Computed values

Compound & Space group & Functional & Bulk elastic modulus [GPa] & experiment \\
\hline
ScInAl$_{2}$O$_{6}$ & No. 146 & PBEsol & 186 & - \\
Ru$_{3}$Ni & No. 47 & PET-OMat-S (machine-learned potential) & 271 & - \\
CuInSSe & No. 160 & PBE & 52 & - \\
Si$_{6}$CSnGe$_{4}$ & No. 8 & SevenNet-0 (machine-learned potential) & 70 & - \\
Mg$_{2}$SnSiN$_{4}$ & No. 7 & PET-OMAD-S (machine-learned potential) & 145 & - \\
Hg4SeS3 & P-43m & Stillinger-Weber (force field) & 64 & - \\
MoSiC2 & R3m & PET-OMat-S (machine-learned potential) & 202 & - \\
Y$_{3}$ThN$_{4}$ & No. 221 & PBEsol & 178 & - \\
Mg$_{2}$SiGeAs$_{4}$ & No. 82 & PBEsol & 60 & - \\
cubic perovskite KMnF3 & Pm-3m & PBE & 61 & bulk modulus = 64.89 GPa (cubic perovskite, 298 K, adiabatic, from single-crystal elastic constants, ultrasonic pulse) \\
Sn2GeSi & R3m & PET-OMat-S (machine-learned potential) & 48 & - \\
Zr$_{3}$NbB$_{8}$ & No. 191 & PBE & 250 & - \\
W$_{3}$S$_{3}$TeSe$_{2}$ & No. 8 & rev-vdW-DF2 & 53 & - \\
Zn2Al3CrS8 & R-3m & PET-OMat-S (machine-learned potential) & 86 & - \\
Si & - & PBE & 89 & bulk modulus = 102 GPa (diamond structure, single crystal) \\
YTaO$_{4}$ & No. 4 & PBE & 157 & - \\
Ge$_{3}$SiO$_{8}$ & No. 10 & MACE-MPA-0 (machine-learned potential) & 222 & - \\
ordered SnS$_{0.5}$Se$_{0.5}$Te & P3m1 & LDA & 37 & - \\
Hf$_{3}$NiSi$_{4}$ & No. 6 & PET-OMat-S (machine-learned potential) & 114 & - \\
SnPtS$_{2}$Se$_{2}$ & No. 44 & PET-MAD-S 1.6 (machine-learned potential) & 44 & - \\
La$_{3}$YO$_{6}$ & No. 6 & PBEsol & 124 & - \\
Ga$_{6}$As$_{3}$PN$_{2}$ & No. 1 & PET-OMat-S (machine-learned potential) & 85 & - \\
InGa$_{2}$Sb$_{3}$ & No. 8 & SevenNet-0 (machine-learned potential) & 38 & - \\
Ba2ZrSnO6 & Fm-3m & MACE-MPA-0 (machine-learned potential) & 141 & - \\
ordered Ba$_3$Si$_{0.5}$Ge$_{0.5}$I$_2$ & Fdd2 & PBE & 18 & - \\
Ba2BiPbO6 & C2/m & SevenNet-l3i5 (machine-learned potential) & 103 & - \\
beta-HgS & F-43m & PBEsol+D3(BJ) & 66 & HgS (cinnabar, P3121): bulk modulus = 19.4 GPa (powder, compressibility data) \\
Bi$_{4}$TeSe$_{5}$ & No. 160 & PET-MAD-S 1.6+D3(BJ) (machine-learned potential) & 35 & - \\
K$_{4}$AgAuSb$_{2}$ & No. 12 & PET-MAD-S 1.6 (machine-learned potential) & 17 & - \\
Au & - & EAM (force field) & 146 & bulk modulus = 180 GPa (fcc) \\
CsRbO$_{6}$Cl$_{2}$ & No. 160 & MACE-MPA-0 (machine-learned potential) & 14 & - \\
Sr$_{2}$HfSnO$_{6}$ & No. 12 & LDA & 175 & - \\